Simulation summary

When CoIrGe$_2$ [#26] is calculated with DFT-r2SCAN, the average volume per atom is 14.0 A^3/atom.
When CdHg$_4$Zn$_3$Se$_8$ [#160] is calculated with PET-OMat-S (machine-learned potential) (remark: without LO-TO splitting), the highest Γ-point phonon frequency is 208 cm-1.
We ran DFT-PBEsol on MoCo$_5$ [#65] and found that its electronic density of states near the Fermi level (within about 0.2 eV) is 1.297 states/eV per atom, its electron spin polarization in an energy window around E$_F$ is -23.65 %, its isotropic shear modulus μ (Hill approximation) is 127.7 GPa, its Hill-averaged Young's modulus is 326.1 GPa, its max. atomic spin moment m$_s$ is 1.143 μB and its Poisson's ratio from the Hill-averaged bulk and shear moduli is 0.277.
When TaNi [#129] is calculated with DFT-PBEsol, the formation energy from the elements is -0.26 eV atom⁻¹.
When BaSI [#71] is calculated with DFT-PBEsol, the lowest zone-center optical phonon frequency (negative if imaginary) is 40.56 cm-1, the mean clamped-ion dielectric constant is 4.095 and the static refractive index n(0) averaged over directions is 2.023.
When cubic titanium gold nitride (Ti₃AuN) [Pm-3m] is calculated with DFT-PBEsol, the bulk modulus K is 198 GPa.
We ran SevenNet-l3i5 (machine-learned potential) on BaPbMgO2Br2 [Cm] and found that its isotropic shear modulus μ (Hill approximation) is 14.90 GPa, its Hill-averaged Young's modulus is 38.14 GPa, its Poisson's ratio from the Hill-averaged bulk and shear moduli is 0.280, its v$_L$ (polycrystal) is 3.006 km/s, its transverse sound velocity v$_t$ of the polycrystalline aggregate is 1.662 km/s and its Debye temperature derived from elastic moduli is 189.4 K.
When BaRuCdH6 [Cm] is calculated with DFT-PBEsol, the harmonic mean of the directional hole effective masses is 1.519 m_e, the isotropic shear modulus μ (Hill approximation) is 25.51 GPa, the Hill-averaged Young's modulus is 65.83 GPa, the Poisson's ratio from the Hill-averaged bulk and shear moduli is 0.290 and the v$_L$ (polycrystal) is 3.912 km/s.
We ran DFT-PBEsol on cubic distrontium silicide [#225] (biaxial ε$_∥$ = +0.8%, (001) plane) and found that its calculated minimum direct band gap is 0.225 eV.
When Ti$_2$Sn [#139] (strained +1.2% in shear between [001] and [100]) is calculated with DFT-PBEsol, the electronic density of states near the Fermi level (within about 0.2 eV) is 1.066 states/eV per atom, the average electron speed at the Fermi level is 1.906 10⁵ m/s, the strain energy is 0.772 meV per atom and the σ$_{shear}$ is 1.159 GPa.
We ran DFT-HSE06 on Mg5ZrPd3Zn3 [Imm2] and found that its formation energy from the elements is -0.46 eV atom⁻¹.
We ran DFT-HSE06 on WNi$_6$Zn [#123] (biaxial ε$_∥$ = +2%, (001) plane) and found that its average volume per atom is 11.5 A^3/atom.
When TaMo2 [Fd-3m] is calculated with TPSS, the average volume per atom is 17.0 A^3/atom.
We ran r²SCAN+rVV10 on KRbSnCl$_6$ [#156] and found that its formation energy from the elements is -1.79 eV atom⁻¹.
We ran DFT-PBEsol on TaTiMo$_2$ [#65] and found that its average volume per atom is 15.9 A^3/atom.
We ran DFT-PBEsol on RbCsIn$_2$Se$_4$ [#187] and found that its lowest zone-center optical phonon frequency (negative if imaginary) is 31.54 cm-1.
We ran mBJ on RbMg$_4$P$_2$As [#123] and found that its m$_e$* is 0.44 m_e.
When Ga$_5$PSb$_4$ [#82] is calculated with DFT-HSE06, the calculated minimum direct band gap is 1.068 eV.
When Fr$_2$K$_6$Te$_3$Se [#42] (in the unit cell of Fr$_2$Rb$_6$Te$_3$Se) is calculated with DFT-HSE06, the calculated band gap E$_g$ is 2.24 eV.
We ran MACE-MPA-0 (machine-learned potential) on TaPt$_3$ [#221] and found that its average volume per atom is 15.9 A^3/atom. Experiment gives TaPt3 (Pmmn) a volume of 15.39 Å³/atom (diffraction).
We ran DFT (LDA) on Ba$_4$N$_2$FI [#166] and found that its m$_e$* is 0.59 m_e.
When K2CdCl4 [C2/m] is calculated with DFT-r2SCAN, the Γ-point frequency of the computational cell's topmost phonon branch is 238.6 cm-1.
We ran DFT-r2SCAN on BaGa$_2$Se$_2$Te$_2$ [#66] and found that its average volume per atom is 33.1 A^3/atom.
We ran MACE-MPA-0 (machine-learned potential) on cubic perovskite strontium ferrate(IV) [#221] (uniaxial strain ∥ [001]: +4.5%) and found that its average volume per atom is 12.3 A^3/atom.
We ran vdW-DF3-opt1 on Ag$_3$Pd [#221] (remark: doubtful) and found that its electronic density of states near the Fermi level (within about 0.2 eV) is 0.267 states/eV per atom and its average electron speed at the Fermi level is 9.096 10⁵ m/s.
When RhSb [#194] is calculated with MACE-MPA-0 (machine-learned potential), the average volume per atom is 19.5 A^3/atom. As measured, RhSb (Pnma) has a volume of 18.26 Å³/atom (diffraction).
We ran DFT-HSE06 on Cd5S2Te3 [I-4m2] (remark: doubtful: it includes the strain energy of another functional's geometry) and found that its formation energy from the elements is -0.65 eV atom⁻¹.
When AgTl$_3$P$_2$Se$_2$ [#115] is calculated with PET-OMAD-S (machine-learned potential), the formation energy from the elements is 0.03 eV atom⁻¹.
When Li$_2$CaTiO$_4$ [#121] is calculated with PBEsol+D3(BJ), the C13 is 57.85 GPa, the C33 is 100.0 GPa, the C44 is 33.83 GPa, the Poisson's ratio from the Hill-averaged bulk and shear moduli is 0.330, the v$_L$ (polycrystal) is 6.604 km/s and the transverse sound velocity v$_t$ of the polycrystalline aggregate is 3.326 km/s.
When NbTaAl$_2$ [#65] is calculated with DFT-PBEsol, the formation energy from the elements is -0.25 eV atom⁻¹.
We ran DFT-r2SCAN on zinc-blende cadmium(II) sulfide [#216] and found that its length of lattice vector a is 5.878 Å, its density is 4.725 g/cm³, its mean nearest-neighbour (NN) spacing is 2.545 Å and its mean S–neighbor distance (4 nearest neighbors) is 2.545 Å. In experiments on it, a = 5.832 Å (X-ray diffraction) and the density is 4.82 g/cm³ (cubic).
When MnAlSi [I4mm] is calculated with DFT-PBEsol, the C33 is 288.9 GPa, the C44 is 195.2 GPa, the Poisson's ratio from the Hill-averaged bulk and shear moduli is 0.186, the v$_L$ (polycrystal) is 8.557 km/s, the transverse sound velocity v$_t$ of the polycrystalline aggregate is 5.316 km/s and the Debye temperature derived from elastic moduli is 764.2 K.